DFT results

[SOGGA] Fe2Pd3Pt2Ni (Amm2), -3% uniaxial strain along [010]: density of states N(E) averaged over approximately EF ± 0.2 eV = 1.017 states/eV per atom, spin polarization near the Fermi level = -34.88 %, highest spin moment of any atom = 2.895 μ_B, uniaxial stress (+ tensile, − compressive) = -10.04 GPa
[r2SCAN+D3(BJ)] montroydite (HgO), uniaxial [010] strain of -0.8%: lattice parameter along the a axis = 6.696 Å, length of lattice vector b = 5.448 Å, cell length c = 3.541 Å, theoretical density = 11.14 g/cm^3, average nearest-neighbor distance = 2.058 Å, distance from oxygen to the closest atom in its first coordination shell = 2.058 Å [lab value: HgO (Pnma): a = 6.613, b = 5.521, c = 3.522 Å (diffraction, on the paper's own axes); unstrained HgO (montroydite, orthorhombic, Pnma): density 11.14 g/cm³]
[r2SCAN+rVV10] CrCoF6 (R-3): net spin moment = 0.12 μB/atom
[rVV10] Sn₄AtI₇ (#8): directionally averaged hole effective mass (harmonic mean) = 0.539 m_0